Calculated properties

Cs₂MnHgF₆ [I4/mmm, #139] by PBE+U -> largest atomic spin magnetic moment 4.630 μB
HgFeBO₄ [Ccc2, #37] by PBE+U -> largest atomic spin magnetic moment 4.200 μB
rock-salt EuTe [Fm-3m, #225] by PBEsol+U -> largest atomic spin magnetic moment 6.870 μB; vs experiment: ordered moment 6.94 μB (NaCl type, for Eu, extrapolated to 0 K)
Mg₂GdCd₅ [Cmcm, #63] by PBE+U -> largest atomic spin magnetic moment 7.020 μB
HfNbTi₂O₈ [Pm, #6], +2.4% [100]/[010] shear strain by RPBE -> largest atomic spin magnetic moment 0.298 μB
Mo₆Fe₄Ni₂C [Fd-3m, #227] by GGA-PBE -> largest atomic spin magnetic moment 1.560 μB
VSe [Cmcm, #63] by LDA -> largest atomic spin magnetic moment 1.746 μB
TiBr3, sheet by r²SCAN -> largest atomic spin magnetic moment 0.870 μB
Ba₅Mn₃O₁₀ [I4/mmm, #139] by r²SCAN -> largest atomic spin magnetic moment 3.960 μB
H2NiSO5 [C2/c] by LDA -> largest atomic spin magnetic moment 1.598 μB
Sr2NiWO6 [I4/m] by r²SCAN (remark: not the ground state) -> largest atomic spin magnetic moment 1.671 μB; vs experiment: ordered moment 1.9 μB (for Ni, give or take 0.2, at 1.5 K, by neutron diffraction, on a powder)
Cd₂MnTe₃ [Cm, #8], under uniaxial strain of +2% in the [010] direction by GGA-PBEsol -> largest atomic spin magnetic moment 4.022 μB, E(ε) − E(0) 1.506 meV atom⁻¹, uniaxial stress (tension positive) 0.782 GPa
CrOI, free-standing 2D crystal by PBE+U (remark: not the ground state) -> largest atomic spin magnetic moment 3.103 μB
CrFeO₃ [R-3, #148] by r²SCAN -> largest atomic spin magnetic moment 4.060 μB
HfV₃O₈ [P-4m2, #115] by GGA-PBE (remark: doubtful) -> largest atomic spin magnetic moment 1.076 μB
Hf₃Ti₂CrN₆ [Pm, #6] by HSEsol -> largest atomic spin magnetic moment 2.504 μB
K₂Tl₃FeO₄ [Ibam, #72] by PBE+U -> largest atomic spin magnetic moment 4.120 μB
Hf₃VS₈ [P-3m1, #164], +2% biaxial strain in (0001), no Poisson relaxation by HSE03 -> largest atomic spin magnetic moment 1.160 μB
thiospinel ZnCr₂S₄, uniaxial ε_[001] = -1.5%, ε⊥ = 0 by GGA-PBE -> largest atomic spin magnetic moment 2.666 μB, E(ε) − E(0) 1.693 meV atom⁻¹, uniaxial stress (tension positive) -2.021 GPa
CrSBr [Pmmn, #59] by HSEsol -> largest atomic spin magnetic moment 3.100 μB; vs experiment: ordered moment 3.09 μB (for Cr, at 1.8 K, by neutron diffraction, on a powder)
CuMnV₂O₆ [R3, #146] by r²SCAN -> largest atomic spin magnetic moment 4.390 μB
NbTi₂VO₈ [Cm, #8] by r²SCAN -> largest atomic spin magnetic moment 1.740 μB
Ni₂GaO₄ [Fd-3m, #227] by PBE+U -> largest atomic spin magnetic moment 1.640 μB
ZrMn₆Ga₆ [Immm, #71] by GGA-PBE -> largest atomic spin magnetic moment 1.860 μB